PaOBr3 (C2/m): theory against experiment

### Volume
| source | value | notes |
|---|---|---|
| rVV10 | 29.03 Å³/atom | calculated |
| CHGNet 0.3.0+D3(BJ) (machine-learned potential) | 29.18 Å³/atom | calculated |
| r²SCAN+rVV10 | 28.75 Å³/atom | calculated |
| r²SCAN+D3(BJ) | 29.12 Å³/atom | calculated |
| experiment | 27.98 Å³/atom | diffraction |